{"formula": "RbCaF3", "sg": "Pm-3m", "xc": "r²SCAN", "formation energy [eV per atom]": -3.73}
{"formula": "SrCaCo2O5", "sg": "#1", "xc": "r²SCAN+U", "density [g/cm³]": 4.78, "energy above competing phases [meV/atom]": 42}
{"formula": "ilmenite-type manganese metagermanate", "xc": "r²SCAN+U+rVV10", "volume [Å³ per atom]": 10.4, "experimental value": "MnGeO3 (Pbca): volume 12.07 Å³/atom (diffraction)"}
{"formula": "TlBr", "sg": "Cmcm", "xc": "vdW-DF-cx", "formation energy [eV per atom]": -0.81, "experimental value": "TlBr (Pm-3m): formation enthalpy -41.4 kcal/mol, or -0.898 eV/atom (single crystal, 298 K)"}
{"formula": "Sc7BCl12", "sg": "#148", "xc": "PBE", "density [g/cm³]": 2.75, "energy above competing phases [meV/atom]": -9, "cohesive energy [eV/atom]": 4.50, "states at Fermi level [per eV per atom]": 0.59}
{"formula": "RbNaIn2Te4", "sg": "#124", "xc": "HSE06", "computed band gap [eV]": 1.55}
{"formula": "NaMnVO4", "sg": "#63", "xc": "r²SCAN+U", "density [g/cm³]": 3.68}
{"formula": "Ta2NiSe", "sg": "P4/nmm", "xc": "r²SCAN+rVV10", "formation energy [eV per atom]": -0.38}
{"formula": "KFeSiO4", "sg": "#173", "xc": "r²SCAN+U", "density [g/cm³]": 2.89, "energy above competing phases [meV/atom]": -11}
{"formula": "Ra2BiTaO6", "sg": "#225", "xc": "HSE06 with spin-orbit coupling", "computed band gap [eV]": 3.02}
{"formula": "TlTaF6", "sg": "#132", "xc": "r²SCAN", "net magnetic moment [μB per atom]": 0.00}
{"formula": "Ba4Fe5O11", "sg": "#1", "xc": "r²SCAN+U", "largest atomic moment [μB]": 3.68, "magnetisation [T]": 0.00, "lead of parallel spins over the best other order [meV per magnetic atom]": -174}
{"formula": "LuSBr", "sg": "#59", "xc": "an optimally tuned hybrid (PBE-based, with a spin-orbit correction)", "computed excess of the least direct gap over the band gap, by the optimally tuned hybrid [eV]": 0.00}
{"formula": "CeMo3Ru3B5", "sg": "#174", "xc": "r²SCAN", "density [g/cm³]": 8.87, "energy above competing phases [meV/atom]": 322, "cohesive energy [eV/atom]": 6.10, "states at Fermi level [per eV per atom]": 0.75}
{"formula": "RbAg2F7", "sg": "#62", "xc": "r²SCAN", "density [g/cm³]": 4.30, "energy above competing phases [meV/atom]": 18, "cohesive energy [eV/atom]": 2.86}
{"formula": "CoTaN2", "sg": "#194", "xc": "r²SCAN", "density [g/cm³]": 11.14, "energy above competing phases [meV/atom]": 260, "cohesive energy [eV/atom]": 6.16, "states at Fermi level [per eV per atom]": 0.21}